compound  space group  case  method  result  experiment
vacancy-ordered double perovskite Cs2TeCl6  Fm-3m  -  HSE06  theoretical band gap 3.29 eV  optical gap 2.51 eV (powder, optical absorption edge)
SmPdAl  Pnma, orthorhombic  -  r2SCAN  volume 20.5 Å³/atom  -
GaAs with Zn impurities at 10^17 cm⁻³, grown at 550 °C under conditions corresponding to 0.3 on a scale from anion-poor (0) to anion-rich (1)  -  -  HSE (33% exact exchange) defect energies with PBEsol corrections in mass action  log10 of the holes per cm³ 16.98  -
YRhGe  Pnma, orthorhombic  (201) surface plane  r2SCAN  work function 3.58 eV  -
Ba5Al4Si4H6  R-3m, rhombohedral  -  r2SCAN+rVV10  net magnetic moment 0.00 μB/atom  -
SmLu2Pd2  R-3  -  r2SCAN  density 10.07 g/cm³; states at Fermi level 0.969 per eV per atom  -
LiCdPO4  Pnma  -  r2SCAN+U, scaled to measurement  energy of Mn²⁺'s emission from r2SCAN+U 2.08 eV  -
CsMgPt5Bi2  P4/mmm, tetragonal  -  r2SCAN+rVV10  formation energy -0.33 eV/atom  -